First-principles data

Formula, Symmetry, System, Functional, Remark, Result, experiment
Rh₃CuAl₄, #47, "neutral vacant Al site (next to 8 Rh), 32-atom supercell", GGA-PBEsol, -, density of states within about 0.4 eV of the Fermi energy 0.384 states/eV per atom, -
YS2, C2/m, -, r²SCAN+SOC, doubtful: it includes the strain energy of another functional's geometry, formation energy per atom -2.04 eV per atom, -
Na₃Tl₂Br₅, #12, "(1 0 0) facet, 18.9 Å thin film", HSE03+SOC, -, theoretical VBM–CBM gap 3.65 eV, -
YCoGe₂, #63, "(1 0 0) facet, 10.2 Å thin film", optB86b-vdW, -, theoretical VBM–CBM gap 0.00 eV, -
Cs3ReO4, I-42m, -, GGA-PBEsol, -, directionally averaged hole effective mass (harmonic mean) 2.628 m_0; Hill shear modulus 10.99 GPa; VRH-averaged elastic modulus E 29.22 GPa; C11 63.42 GPa; C12 25.77 GPa, -
Mg2GeSiO6, P21/c, "neutral Ge vacancy, 40-atom cell", r²SCAN, -, mean radial displacement of the defect's first coordination shell (positive outward) 0.178 Å; largest atomic shift in the host crystal 0.447 Å, -
PtPd₂Ni₅, #25, "neutral vacant Ni site (site 4 of 5), relative to the pure elements, supercell of 32 atoms", r²SCAN, -, E_form 0.94 eV, -
CoPdNi₃, #160, "(11-20) facet, 6.3 Å thin film", DFT-LDA, -, work function φ 4.65 eV, -
CuSbF6, P-31c, "Ag substituting for Cu, 1 in 6", GGA-PBEsol, -, density of states within about 0.4 eV of the Fermi energy 0.467 states/eV per atom, -
MgAgSn, #139, "(1 1 0) facet, 9.0 Å thin film", DFT-LDA, doubtful: it includes the strain energy of another functional's geometry, specific surface energy 0.83 J m⁻², -
BaCaMnTe3, Cmcm, "neutral Mn-on-Te antisite (6-fold site), 36-atom cell", r²SCAN+rVV10, not the ground state, net magnetic moment of the simulation cell (spin only) 33 μ_B; largest atomic spin magnetic moment 4.443 μ_B, -
Ir₂CoAl₄, #166, "(0001) facet, 6.6 Å thin film", HISS+SOC, -, density of states within about 0.2 eV of the Fermi energy 0.361 states/eV per atom, -
NiGaAlO₄, #74, "neutral Ga-on-Ni antisite defect, 28-atom supercell", GGA-PBEsol, "not the ground state; doubtful: the moment doesn't fit the electron count, so bands are partly filled on this k-mesh", net magnetic moment of the simulation cell (spin only) 5.207 μ_B; largest atomic spin magnetic moment 1.439 μ_B, -
Rb₂LiCoCl₆, #164, "(11-20) facet, 13.7 Å thin film", PET-OMat-S (machine-learned potential), -, specific surface energy 0.15 J m⁻², -
SrGa₂Al, #62, "(0 0 1) facet, 11.4 Å thin film", WC, doubtful: it includes the strain energy of another functional's geometry, specific surface energy 0.93 J m⁻², -
Hf₂FeCo₃Ni₃, #1, -, r²SCAN, -, density 11.06 g/cm3; mean nearest-neighbour (NN) spacing 2.434 Å; lattice constant a 4.670 Å; length of lattice vector b 4.711 Å; c-axis lattice parameter 6.225 Å; Co–neighbour distance averaged over the 8 closest atoms 2.513 Å, -
Hf2CSe, P63/mmc, -, r²SCAN, -, average volume per atom 15.9 Å³/atom, -
SbGaSe2Te, Pm, "sheet, 2 layers", HSE06+D3, -, mean nearest-neighbour (NN) spacing 2.607 Å; distance between the outermost atomic planes 17.58 Å; mean layer spacing 10.26 Å, -
α-stannous sulfide, #62, -, DFT-LDA, -, theoretical largest energy gap near the Fermi level 0.899 eV; theoretical gap between the highest occupied and lowest unoccupied levels 0.899 eV, "band gap = 1.16 eV (orthorhombic (GeS-type, Pnma), single crystal, 20 K, x-polarised optical absorption)"
FePt₂Ni₅, #65, "neutral O interstitial, relative to the pure elements, supercell of 32 atoms", r²SCAN, -, E_form -0.64 eV, -
NbMo, P4/nmm, "(100) surface, 4.5 Å film", HSEsol, doubtful: it includes the strain energy of another functional's geometry, specific surface energy 2.96 J m⁻², -
ScInAl₂N₄, #156, -, HSEsol, -, theoretical direct band gap 2.799 eV, -
V6MoGe, Pm-3, -, LAK, -, density of states within about 0.4 eV of the Fermi energy 0.831 states/eV per atom, -
TiNbAl₂, #123, "Nb-site Hf, 1 out of 8", r²SCAN, -, density of states within about 0.4 eV of the Fermi energy 0.582 states/eV per atom, -